DFT results

revPBE predicts that trigonal CoNiPBr in P3m1 (remark: doubtful) has a density of states within about 0.2 eV of the Fermi level of 0.573 states/eV per atom and a spin polarisation near the Fermi level of -30.36 %.

GGA-PBE gives orthorhombic PbHgSSe in Pmm2 (remark: doubtful) a density of states within about 0.2 eV of the Fermi level of 0.102 states/eV per atom.

MACE-MPA-0 (machine-learned potential) predicts that LiZn3SbO6 in R-3c has an elastic constant C44 of 48.51 GPa.

r2SCAN meta-GGA predicts that rock-salt SrTe has a volume of 37.8 Å³ per atom.

GFN1-xTB (tight binding) predicts that monoclinic SnSi5C2Ge4 in Cm has a bulk modulus of 92 GPa.

r2SCAN meta-GGA gives tetragonal RuRh2CoAl4 in P4mm (-1.5% biaxial strain parallel to (001)) a density of states within about 0.2 eV of the Fermi level of 0.257 states/eV per atom, an energy relative to the unstrained cell of 7.472 meV/atom and a mean in-plane stress, positive in tension of -6.391 GPa.

optB88-vdW gives a 2D slab of ordered W0.5Mo0.5Te2 an ionization potential of 4.94 eV.

AM05 gives Fe2CoNi2 in I4mm a net magnetic moment of 1.54 μB per atom.

GGA-PBE gives orthorhombic WTiO4 in Cmmm (+2% biaxial strain parallel to (010), zero out-of-plane strain) a mean distance to the nearest neighbour of 2.022 Å, a shortest distance from W to its first shell of neighbours of 2.009 Å and a longest distance from W to its first shell of neighbours of 2.043 Å.

MACE-MPA-0 (machine-learned potential) gives tetragonal Co2ZrTi2 in I4/mmm (remark: doubtful: it relaxed to a cell whose proportions differ from the given one's by over 8%) a volume of 15.8 Å³ per atom.

HSE06@PBE predicts that W2Mo2STe7 in Pm (+2% uniaxial strain along [100], other dimensions held) has a calculated smallest direct gap of 1.204 eV.

GGA-PBEsol gives MnCoPt2 in Pmmm (-2.4% uniaxial strain along [100]) a net magnetic moment of 0.00 μB per atom.

PET-MAD-S 1.6 (machine-learned potential) gives Ir2GaSb in P-6m2 a volume of 17.9 Å³ per atom.

PBE+D3(BJ) predicts that ReSTe in R3m has a volume of 20.1 Å³ per atom. As measured, ReSTe (F-43m) has a volume of 21.11 Å³/atom (296 K, diffraction).

rev-vdW-DF2 predicts that trigonal GeBi3SbTe7 in P3m1 (+2.4% biaxial strain parallel to (0001)) has a calculated smallest direct gap of 0.211 eV.

rSCAN predicts that monoclinic MgZnTi2O6 in C2/c has a mean electron effective mass of 2.56 electron masses.

DFT-LDA gives TiSi3O8 in R3m a volume of 18.2 Å³ per atom.

GGA-PBEsol gives FeAlO3 in R32 (at 2 GPa) a lowest optical phonon at the zone centre (negative if imaginary) of 212.7 cm⁻¹.

GGA-PBE gives monoclinic Co4NiSi10 in C2/m a lattice constant a of 12.58 Å, a lattice constant b of 3.797 Å, a lattice constant c of 9.307 Å, a density of 4.941 g/cm³, a mean distance to the nearest neighbour of 2.312 Å and a β of the conventional cell of 119.6 °.

MACE-MPA-0 (machine-learned potential) predicts that HfGeO4 in P-4m2 (remark: doubtful: the cell is unstable against strain in DFT) has an elastic constant C11 of 271.6 GPa, an elastic constant C12 of 268.9 GPa, an elastic constant C13 of 64.08 GPa, an elastic constant C33 of 162.6 GPa and an elastic constant C44 of -293.1 GPa.

GGA-PBE predicts that cubic PdCd3 in Pm-3m has a formation energy of -0.20 eV per atom.

GGA-PBE gives thortveitite-type Mn2P2O7 in C2/m (-1% biaxial strain parallel to (100)) a net magnetic moment of 0.91 μB per atom.

GGA-PBE gives rhombohedral Li2Cd2NAs in R3m (P = 5 GPa) a density of states within about 0.2 eV of the Fermi level of 0.099 states/eV per atom.

GGA-PBEsol gives beta-Si3N4 in P63/m a lowest optical phonon at the zone centre (negative if imaginary) of 174.5 cm⁻¹ and a mean electronic relative permittivity of 4.307. Measurements on it find an electronic permittivity of 4.

GGA-PBEsol predicts that CuPt-ordered InGaAs2 in R3m has a lowest optical phonon at the zone centre (negative if imaginary) of 45.66 cm⁻¹.

GGA-PBEsol gives BaSrHfZrO6 in F-43m a formation energy of -3.41 eV per atom.

GGA-PBEsol predicts that triclinic ordered Hf0.75Zr0.25O2 in P1 has a volume of 11.4 Å³ per atom.

r2SCAN meta-GGA predicts that Cd5BeS3Se3 in P3m1 has a bulk modulus of 58 GPa.

GGA-PBEsol predicts that orthorhombic HfWNi2 in Pmmm has a density of states within about 0.2 eV of the Fermi level of 0.959 states/eV per atom and a mean Fermi velocity of 3.644 10⁵ m/s.

TPSS gives orthorhombic Ta3Mo2 in Fmmm (at the lattice parameters of W3Mo2) a density of states within about 0.2 eV of the Fermi level of 0.729 states/eV per atom.

PBEsol+U gives rutile-type ZrO2 in P42/mnm a volume of 12.7 Å³ per atom. In the lab, ZrO2 (P21/c) shows a volume of 11.72 Å³/atom (diffraction).

HSE06@PBE gives a 2D slab of ZnCl2 a calculated smallest direct gap of 6.133 eV.